Crystal	Symmetry	Case	Functional	Remark	Result	experiment
Sr₃Au₄Cu₂	C2/m	Ag incorporated on the Cu sublattice, 1 in 6	r2SCAN	-	a-axis length 11.39 Å; length of lattice vector b 4.565 Å; c-axis lattice parameter 8.937 Å; average distance from the impurity site to the 3 nearest atoms 2.723 Å; per-atom volume change ΔV/V_0 1.035 %	-
CdGaSbS	R3m	-	LDA	-	theoretical HOMO-LUMO gap 0.029 eV	-
Cu₄Al₃	R-3	neutral antisite Al on the Cu sublattice (next to 6 Al and 8 Cu), 28-atom cell	revTPSS	-	density of states within about 0.4 eV of the Fermi energy 0.261 states/eV per atom	-
chalcopyrite BeGeAs₂	-	(110) facet, 15.3 Å film	HSE06	-	E_vac − E_CBM 4.55 eV	-
MoAl5	P6322	Sn substituting for Al (site 2 of 3), 1 in 30	LDA	-	density of states within about 0.4 eV of the Fermi energy 0.202 states/eV per atom	-
Sc₃ZrO	Cm	-	PBEsol	-	V/N 18.5 Å3/atom	-
Ca₂VMnO₇	Cm	neutral vacancy on the O sublattice (site 2 of 5), 33-atom cell	PBEsol	-	total spin moment per cell 8 Bohr magnetons; largest local magnetic moment (spin contribution) 2.168 Bohr magnetons	-
cubic Mn₂FeGa	-	-	HISS	-	magnetic moment per atom 2.57 μB/atom	Mn2FeGa (tetragonal Heusler (D0_22-type), I4/mmm): saturation moment per atom = 0.1775 μB (5 K, magnetometry)
Au₅Ag₆Ga	Immm	(001) facet, 6.0 Å film	HSE06	doubtful	density of states within about 0.2 eV of the Fermi energy 0.294 states/eV per atom	-
IrBiS	Pca2₁	Sn incorporated on the Bi sublattice, 1 in 8	SevenNet-0 (machine-learned potential)	-	substitutional energy -0.69 eV	-
Ti₅Cu₂Al₃	P-1	neutral vacancy on the Cu sublattice, 30-atom cell, from the pure elements	BEEF-vdW	doubtful: it includes the strain energy of another functional's geometry	E_f 1.86 eV	-
SrPtH₄	Immm	neutral interstitial Cu, 36-atom cell, from the pure elements	PBEsol	-	E_f 1.18 eV	-
Ni₆CuGe	P-6m2	neutral vacancy on the Ni sublattice (site 2 of 2), 24-atom cell	PBEsol	doubtful	total spin moment per cell 4.097 Bohr magnetons	-
BaSrAg₂Au₂Sn₂Se₈	P2	-	PBE0	-	theoretical bandgap energy 1.87 eV	-
Lu₂O₂Se	P6₃/mmc	neutral vacancy on the O sublattice, 30-atom cell	r2SCAN	-	theoretical widest band gap in the vicinity of the Fermi level 1.303 eV; theoretical HOMO-LUMO gap 1.303 eV	-
Zr₅Ag	P4/mmm	(101) facet, 6.1 Å film	r2SCAN	-	density of states within about 0.2 eV of the Fermi energy 1.387 states/eV per atom	-
Ba6Ni2SiO7	P1	far pair	HSE06	-	d_min(Si–Si) 2.253 Å	-
ScMnRuSi₂	I-4m2	(100) facet, 3.9 Å film	PBEsol	-	density of states within about 0.2 eV of the Fermi energy 0.766 states/eV per atom; spin polarization around the Fermi energy -26.47 %; largest local magnetic moment (spin contribution) 3.073 Bohr magnetons	-
Y2Sc6SbAs7	Imm2	-	TM	doubtful: it includes the strain energy of another functional's geometry	heat of formation -1.39 eV atom⁻¹	-
FeWO₄Cl	P4/nmm	-	rVV10	not the ground state; doubtful	harmonic mean of the directional hole effective masses 2.830 m0	-
ZrPdSn	Pnma	-	PBEsol	-	heat of formation -0.74 eV atom⁻¹	-
Ca₂Cu₂AsSb	P-6m2	(11-20) facet, 8.6 Å film	r2SCAN+rVV10	-	E_vac − E_CBM 3.25 eV	-
V5Ru6Zn	Cmmm	(010) surface, 18.9 Å film	HSE06	doubtful: it includes the strain energy of another functional's geometry	surface energy σ 2.88 J/m^2	-
Mo2RuCu	P4mm	-	optB88-vdW	doubtful: it includes the strain energy of another functional's geometry	heat of formation 0.21 eV atom⁻¹	-
Al₂Ti₂GeO₉	C2/m	S incorporated on the O sublattice (site 3 of 7), 1 in 18	MACE-MPA-0 (machine-learned potential)	-	substitutional energy 2.49 eV	-
Nb2Se3	P3m1	sheet, 2 layers	r2SCAN+D3(BJ)	doubtful	E_vac − E_F 5.30 eV	-
Ga4B2As5Sb	P3m1	neutral As-on-B antisite (site 2 of 2), 36-atom cell, from the pure elements	PBEsol	-	E_f -0.57 eV	-
Ti₂Ni	Fd-3m	Lu incorporated on the Ti sublattice (14-fold site), 1 in 16	LDA	-	density of states within about 0.4 eV of the Fermi energy 1.507 states/eV per atom	-
Ta2Zn3Al3	Pmmm	Ag substituting for Zn (next to 4 Al, 4 Ta and 4 Zn), 1 in 12	r2SCAN	-	substitutional energy 0.34 eV	-
Ca3Ag2Zn7	R-3m	-	SevenNet-0 (machine-learned potential)	-	bulk modulus B_0 50 GPa	-
V₄Mo₅	I4/mmm	(110) facet, 12.9 Å film	r2SCAN	-	average distance from each atom to its closest neighbor 2.604 Å; height difference between the highest and lowest nuclei in the film 10.74 Å; shortest interatomic distance 2.548 Å	-
K2NiF4-type Ca₂SiO₄	-	-	HSE06	-	theoretical widest band gap in the vicinity of the Fermi level 6.113 eV; theoretical HOMO-LUMO gap 6.113 eV	-